DFT results

PBE+D3(BJ) predicts that SrZrC2I2 (Cm, monoclinic) ((001)-plane biaxial strain: +2.4%) has a unit cell dimension a of 7.415 Å, a lattice parameter b of 3.950 Å, a c-axis lattice parameter of 10.28 Å, a calculated density of 5.044 g/cc, a ⟨dNN⟩ of 2.285 Å and a minimum first-shell coordination distance d_min of Zr of 2.201 Å.
PBE+D3(BJ) predicts that ordered WSe1.5Te0.5 (P3m1, trigonal) (under biaxial strain of +2% in the (0001) plane, other dimensions fixed) has a conduction-band effective mass of 0.46 m_e.
PET-MAD-S 1.6 (machine-learned potential) predicts that B2 InRh (at the lattice parameters of ZrRh) has a vL (polycrystal) of 3.827 km/s, a polycrystalline transverse sound velocity of 1.859 km/s and a Debye temperature from elastic constants of 237.5 K.
mBJ gives Li2HfO3 (C2/c) (remark: doubtful) a direction-averaged hole mass mh (harmonic mean) of 1.797 m_e.
DFT-PBE gives ZrTa2IrCo8 (Cm, monoclinic) a calculated bandgap of 0.00 eV.
DFT-PBE gives ScNbAs2Cl2 (P-6m2, hexagonal) (remark: doubtful: it includes the strain energy of another functional's geometry) an E_f of -0.60 eV per atom.
HSE03 predicts that La2YLuO6 (Pm, monoclinic) (at the lattice parameters of La2YScO6) has a calculated bandgap of 4.36 eV.
DFT-PBE gives ordered VS1.75Se0.25 (R3m, rhombohedral) (remark: doubtful) a spin polarization around the Fermi energy of 24.81 %.
MACE-MPA-0 (machine-learned potential) gives YScAl2N4 (Pmmm, orthorhombic) an E_f of -1.22 eV per atom.
optB88-vdW gives Mn6AuGaC2 (P4/mmm, tetragonal) ((100)-plane biaxial strain: -0.5%) a net magnetization of 1.41 μ_B/atom.
When CaCd2P2 (P-3m1) at ambient pressure is measured, the band gap is 1.58 eV (powder, photoluminescence). DFT-HSE06 predicts that CaCd2P2 (P-3m1, trigonal) (P = 3 GPa) has a calculated minimum vertical band gap of 1.819 eV.
rigid-ion Morse (force field) gives Ba3ZrTi2O9 (P4mm) (-2.4% biaxial strain in the (001) plane) (remark: doubtful) an energy difference ΔE with respect to the unstrained lattice of 15.62 meV atom⁻¹ and an average of the two in-plane principal stresses (tension taken as positive) of -8.083 GPa.
In experiments on unstrained NaNbO3 (Pbcm), the smallest direct gap is 4.45 eV (295 K, spectroscopic ellipsometry). HSE06@PBE predicts that sodium niobium oxide (R3m, rhombohedral) ((11-20)-plane biaxial strain: +2.4%) has a calculated minimum vertical band gap of 5.150 eV.
As measured, MnSb (P63/mmc) has an ordered moment of 3.3 μB (powder, for Mn, 293 K, form factor extrapolated to H = 0, neutron diffraction). MS2 predicts that NiAs-type MnSb (P63/mmc) (spins alternating (10-10) planes) has a DOS within ~0.4 eV of EF of 0.557 states/eV per atom and a highest spin moment of any atom of 3.109 μ_B.
DFT-PBE predicts that CdSc2O4 (Fd-3m, cubic) has a static dielectric constant ε0 of 17.8.
DFT-r2SCAN predicts that C36 TiCo2 (P6_3/mmc, hexagonal) (remark: doubtful: it includes the strain energy of another functional's geometry) has an E_f of -0.22 eV per atom.
DFT-PBEsol gives MoFeNi2P2 (Amm2, orthorhombic) a calculated bandgap of 0.00 eV.
In the lab, Si (Ia-3) shows a Debye temperature of 517 K (polycrystal, calorimetric, low-temperature heat capacity). In the lab, Si (cubic, Fd-3m) shows a transverse speed of sound of 5.3 km/s. DFT (LDA) gives elemental silicon-III a polycrystalline transverse sound velocity of 5.039 km/s and a Debye temperature from elastic constants of 636.8 K.
revPBE predicts that CoNiSi4 (P4/mmm) has a V/N of 13.2 Å³ per atom.
PBE0@PBE predicts that CsLiTa2O6 (Amm2, orthorhombic) has a calculated bandgap of 5.18 eV.
DFT-PBEsol predicts that Pd2GeSi (P21/m) (+2.25% biaxial strain in the (010) plane) has a maximum distance from Ge to its first-shell neighbors of 2.848 Å and an ε⊥ (normal to the (010) plane) of -3.792 %.
SCAN predicts that CuPt-ordered GaP0.5As0.5 ((0001)-plane biaxial strain: -1%) has a V/N of 21.3 Å³ per atom.
DFT-HSE06 predicts that GeSi2O6 (C2) has a calculated bandgap of 6.50 eV.
vdW-DF-cx gives Co2ZnO3 (C2/m, monoclinic) (AFM, alternating (010) planes) a net magnetization of 0.00 μ_B/atom.
PET-OMat-S (machine-learned potential) predicts that WO2Cl (P4/mmm) (+1.6% biaxial strain in the (001) plane) has a V/N of 19.4 Å³ per atom.
DFT-r2SCAN gives CsMnTiF6 (Imma) a net magnetization of 0.44 μ_B/atom.
PET-OMat-S (machine-learned potential) predicts that lutetium nickel borocarbide (I4/mmm, tetragonal) ((110)-plane biaxial strain: -0.5%) has a V/N of 10.5 Å³ per atom.
MS2 gives LiAgS (F-43m, cubic) (remark: without LO-TO splitting) a highest Γ-point phonon frequency of 263 cm^-1.
PET-MAD-S 1.6 (machine-learned potential) gives ordered Ge0.3Si0.7 (Imm2, orthorhombic) ((001)-plane biaxial strain: +0.8%) a V/N of 21.1 Å³ per atom.
MACE-MPA-0 (machine-learned potential) predicts that lithium aluminum ditelluride (R3m, rhombohedral) has a Voigt–Reuss–Hill shear modulus of 11.63 GPa, a Hill-averaged Young's modulus of 30.75 GPa, a c11 of 45.80 GPa, a c12 of 22.46 GPa, a c13 of 17.00 GPa and a c33 of 55.09 GPa.
PBE+D3(BJ) gives Sn2ZrS6 (P-3m1, trigonal) (at the lattice parameters of Sn2PtS6) a conduction-band effective mass of 0.56 m_e.
DFT-PBEsol predicts that InAlO3 (R3c, rhombohedral) has a calculated density of 6.148 g/cc, a ⟨dNN⟩ of 1.938 Å, a unit cell dimension a of 5.153 Å, a c-axis lattice parameter of 13.38 Å and an average distance from the In site to its 6 nearest neighbors of 2.190 Å.